Ga2S3 (gallium sesquisulfide) (I41md, tetragonal), ε_[001] = -1%, uniaxial | hybrid DFT (HSE06) | calculated minimum vertical band gap: 3.774 eV | energy relative to the unstrained structure: 0.530 meV/atom | axial stress under uniaxial loading (tensile positive): -0.668 GPa [measured: unstrained Ga2S3 (Cc): band gap 3.2 eV]
CdF6Hf (R-3, rhombohedral) | M06-SX | calculated minimum vertical band gap: 9.302 eV
GeS7Sb4 (P-3m1, trigonal), -0.75% (0001) biaxial strain | r2SCAN0 | calculated minimum vertical band gap: 1.504 eV
CdPb4S6Sn (P2/m, monoclinic) | hybrid DFT (HSE06) | calculated minimum vertical band gap: 0.376 eV
Rn (Im-3m, cubic) | rVV10 | calculated minimum vertical band gap: 4.315 eV
Ga2PAs (Cm), +1% biaxial strain in the (010) plane | HISS | calculated minimum vertical band gap: 2.234 eV [measured: GaP0.5As0.5 (alloy, F-43m): smallest direct gap 2.04 eV (polycrystal, 1e+17 carriers per cm³, 300 K, electroreflectance)]
monoclinic aluminium niobate, ε_[010] = -0.8%, uniaxial | PBE0@PBE | calculated minimum vertical band gap: 6.523 eV
Cd3S3TeZn (P3m1, trigonal), external pressure of 1 GPa | hybrid DFT (HSE06) | calculated minimum vertical band gap: 0.640 eV
PbCO3 (R32), on the lattice of BaCO3 | RS-DDH | calculated minimum vertical band gap: 5.371 eV [measured: unstrained PbCO3 (Pnma): band gap 4.4 eV]
K2NaLaF6 (I4/m), +1.5% biaxial strain in the (001) plane, other dimensions held | MS2 | calculated minimum vertical band gap: 6.656 eV
AgAlSe4Si (I-4, tetragonal) | DSH+SOC | calculated minimum vertical band gap: 3.616 eV
KSbTe2 (R3m, rhombohedral) | PBE0 | calculated minimum vertical band gap: 2.378 eV
AlO3Si (P-31m, trigonal), +1% (0001) biaxial strain | GW (G0W0 from r2SCAN) | calculated minimum vertical band gap: 8.414 eV
NbPO5 (P4/nmm) | DSH | calculated minimum vertical band gap: 6.695 eV
InO6Sc3 (R3, rhombohedral) | evGW0@r2SCAN | calculated minimum vertical band gap: 5.984 eV | median optical transition energy E_med: 9.851 eV
CaHgPH (P63mc) | DD-RSH-CAM | calculated minimum vertical band gap: 1.454 eV
AsFBr2 (Cm) | DFT (LDA) | calculated minimum vertical band gap: 3.104 eV
CsNaZn3O4 (Cm) | hybrid DFT (HSE06) | calculated minimum vertical band gap: 3.091 eV
Hf2Se10Sn2Zr (P-3m1, trigonal), +1% (0001) biaxial strain | HSE06+D3 | calculated minimum vertical band gap: 1.784 eV | energy relative to the unstrained structure: 2.128 meV/atom | average in-plane stress (tensile positive): 1.314 GPa
C4H12I4N2 (P-1, triclinic), external pressure of 6 GPa | hybrid DFT (HSE06) | calculated minimum vertical band gap: 2.537 eV
Cs2CdSnTeSe3 (Cm) | PBE0 | calculated minimum vertical band gap: 3.155 eV
wurtzite magnesium telluride (P63mc, hexagonal), strained +3.6% in shear between [1-100] and [11-20] | hybrid DFT (HSE06) | calculated minimum vertical band gap: 3.228 eV | hole effective mass mh* harmonically averaged over directions: 0.551 mₑ | energy relative to the unstrained structure: 1.753 meV/atom | shear stress: 0.464 GPa [measured: unstrained MgTe (β, wurtzite, P63mc): band gap 3.49 eV (direct)]
Cu2MgS4Si (Pmn21, orthorhombic), +1.5% (100) biaxial strain | hybrid DFT (HSE06) | calculated minimum vertical band gap: 3.022 eV | energy relative to the unstrained structure: 2.993 meV/atom | average in-plane stress (tensile positive): 1.745 GPa [measured: unstrained Cu2MgS4Si (Pmn21): band gap 3.2 eV (powder, UV/Vis/NIR diffuse reflectance)]
Zr2HfS2Se4 (P3m1), -0.75% biaxial strain in the (0001) plane | hybrid DFT (HSE06) | calculated minimum vertical band gap: 1.689 eV | median optical transition energy E_med: 4.326 eV